Computed values

YAlO3 (Pnma)
functional: DFT (PBEsol)
volume: 10.2 Å^3/atom
expt.: YAlO3 (P63/mmc): volume 12.34 Å³/atom (diffraction)

tetragonal HfO<sub>4</sub>Zr (#125)
functional: DFT (PBEsol)
volume: 10.8 Å^3/atom

defect chalcopyrite ZnGa2S4 (I-4), +1% uniaxial strain along [100], other dimensions held
functional: DFT (PBEsol)
theoretical lowest direct band-gap energy E<sub>dir</sub>: 2.320 eV

monoclinic Al<sub>2</sub>LuO<sub>6</sub>Sc (#14)
functional: DFT (r2SCAN)
theoretical electronic band gap: 3.70 eV

monoclinic Ni<sub>3</sub>PtSi<sub>2</sub>Ti<sub>2</sub> (#6)
functional: DFT (PBEsol)
volume: 12.7 Å^3/atom

SnSiC2 (P3m1), -3% uniaxial strain along [0001]
functional: DFT (PBEsol)
volume: 12.8 Å^3/atom

rhombohedral Be<sub>3</sub>SSe<sub>3</sub>Zn (#160)
functional: revTPSS
remark: doubtful: it includes the strain energy of another functional's geometry
formation energy from the elements: -0.80 eV atom⁻¹

OPb, isolated sheet, same cell size and shape as SnO
functional: DFT-LDA
E<sub>vac</sub> − E<sub>VBM</sub>: 4.98 eV

tetragonal CuGaO<sub>2</sub> (#99)
functional: PBE+D3(BJ)
volume: 12.3 Å^3/atom
expt.: CuGaO2 (R-3m): volume 11.32 Å³/atom (diffraction)

LaPd (Cmcm)
functional: DFT (PBE)
volume: 25.8 Å^3/atom

hexagonal K<sub>3</sub>P (#194), same cell size and shape as K<sub>3</sub>As
functional: DFT (PBE)
average nearest-neighbor distance: 3.390 Å
average P-site bond length (11 nearest neighbors): 3.632 Å

GeTe, isolated sheet
functional: WC
remark: doubtful
m<sub>e</sub>*: 0.10 m_e

monoclinic Fe<sub>4</sub>O<sub>15</sub>Sr<sub>6</sub>Y<sub>2</sub> (#5)
functional: PBE+U
unit-cell edge length a: 17.85 Å
b: 5.904 Å
lattice constant c: 7.983 Å
β angle of the conventional unit cell: 90.60 °

SnSiO4 (Pmn21)
functional: PET-MAD-S 1.6 (machine-learned potential)
volume: 9.9 Å^3/atom

geikielite (MgTiO3) (R-3)
functional: GLLB-SC
remark: doubtful
m<sub>h</sub>* (harmonic average over directions): 3.135 m_e

monoclinic GeO<sub>8</sub>Si<sub>2</sub>Sn (#5), under uniaxial strain of -1.6% in the [100] direction
functional: PBE+D3(BJ)
volume: 13.7 Å^3/atom